First-principles data

formula	space group	case	method	remark	result	lab value
double perovskite Ba2NiMoO6	Fm-3m	-	AM05	-	largest single-site spin moment (m_max) 1.562 μ_B	ordered moment = 2.04 μB (for Ni, by neutron diffraction, on a powder)
hexagonal AuAgRhY₃Mg₃	P6̄, hexagonal	-	r2SCAN	-	density of states N(E) averaged over approximately EF ± 0.4 eV 0.715 states/eV per atom	-
rhombohedral Bi₂Se₃	R3̄c, rhombohedral	(0001) face, 13.0 Å thick	LDA	-	electron affinity χ 4.23 eV	-
LaAuGe	P-6m2	In substituting for Ge, 1 in 12	r2SCAN	-	cell length a 4.479 Å; length of lattice vector c 4.194 Å; ⟨dNN⟩ (dopant site, 3-fold coordination) 2.684 Å; ΔV_atom/V_atom 0.599 %	-
tetragonal InAg₂Y₅	I4/mcm, tetragonal	neutral vacancy on the Y sublattice (VY) (14-fold site), 32-atom host supercell	r2SCAN	-	density of states N(E) averaged over approximately EF ± 0.4 eV 1.121 states/eV per atom	-
orthorhombic AlIn₇PAs₇	Pmm2, orthorhombic	neutral antisite In on the As sublattice (InAs) (site 7 of 7), 32-atom host supercell	r2SCAN	doubtful: the moment doesn't fit the electron count, so bands are partly filled on this k-mesh	net magnetic moment of the simulation cell (spin only) 1 μ_B; largest single-site spin moment (m_max) 0.161 μ_B	-
triclinic Hg₂Cd₃STe₄	P1, triclinic	(010) face, 4.5 Å thick	HSE06	-	computed direct gap Eg,dir 2.445 eV	-
trigonal NbTa₂CN₂	P3m1, trigonal	(112̄0) face, 5.9 Å thick	optB88-vdW	-	density of states N(E) averaged over approximately EF ± 0.2 eV 0.553 states/eV per atom	-
ZrW2	P63/mmc	-	r²SCAN+SOC	doubtful: it includes the strain energy of another functional's geometry	heat of formation -0.09 eV/atom	-
trigonal TaGe₂	P3₂12, trigonal	Ni-for-Ge substitution (NiGe), 1 in every 18 substituted	HSE06	doubtful: the average over energy may be far from the value at the Fermi level itself, and can even change the other way	density of states N(E) averaged over approximately EF ± 0.4 eV 0.253 states/eV per atom	-
tetragonal AuCa₂Sr	P4mm, tetragonal	-	PBEsol	-	softest optical mode frequency at q = 0 (negative if unstable) 69.86 cm⁻¹	-
orthorhombic ZnRb₂Ge	Cmcm, orthorhombic	neutral antisite Zn on the Ge sublattice (ZnGe), 32-atom host supercell	revM11	doubtful	computed width of the largest electronic gap close to EF 4.366 eV; computed occupied-unoccupied gap 4.366 eV	-
Ba4N2HBr	R-3m	-	HSE06	-	computed energy band gap 2.00 eV	-
rhombohedral PtTe	R3̄m, rhombohedral	Mg-for-Pt substitution (MgPt), 7.14% Mg-doped	LDA	-	density of states N(E) averaged over approximately EF ± 0.4 eV 0.495 states/eV per atom	-
tetragonal Ag₄RhSc₅	P4/mmm, tetragonal	-	PBEsol	-	density of states N(E) averaged over approximately EF ± 0.4 eV 0.891 states/eV per atom	-
YCoSi	P4/nmm	(100) surface, 5.9 Å film	r²SCAN+rVV10	-	density of states N(E) averaged over approximately EF ± 0.2 eV 0.854 states/eV per atom	-
tetragonal SnCd₂GeAs₄	I4̄2m, tetragonal	(100) face, 14.7 Å thick	GAM	doubtful: it includes the strain energy of another functional's geometry	E_surf 0.43 J/m2	-
rhombohedral Tl₂Li₅	R3̄m, rhombohedral	Cd-for-Tl substitution (CdTl), 1 in every 8 substituted	LDA	-	density of states N(E) averaged over approximately EF ± 0.4 eV 0.357 states/eV per atom	-
SnLiBr₃	-	neutral vacancy on the Li sublattice (VLi) in a sheet, 20-atom supercell, referenced to the pure elements	MACE-MPA-0+D3(BJ) (machine-learned potential)	-	energy of formation 2.64 eV	-
Y2VAsO8	I-4m2	-	SevenNet-0+D3(BJ) (machine-learned potential)	-	softest optical mode frequency at q = 0 (negative if unstable) 80.88 cm⁻¹	-
Ca3Ag2Al7	R-3m	-	PBEsol	-	atomic volume 19.9 A^3/atom	volume = 20.31 Å³/atom (diffraction)
ZnCo₂Sc₂	-	(100)-cut slab, around 10 Å in thickness, indices relative to the ordered structure's axes	PBEsol	-	work function Φ 3.92 eV	-
V2Ir3Zn	P4/mmm	-	PBEsol	-	softest optical mode frequency at q = 0 (negative if unstable) 75.48 cm⁻¹	-
triclinic Au₈Ca₃Si₃	P1̄, triclinic	neutral antisite Si on the Au sublattice (SiAu) (site 4 of 4), 28-atom host supercell	HISS	-	density of states N(E) averaged over approximately EF ± 0.4 eV 0.278 states/eV per atom	-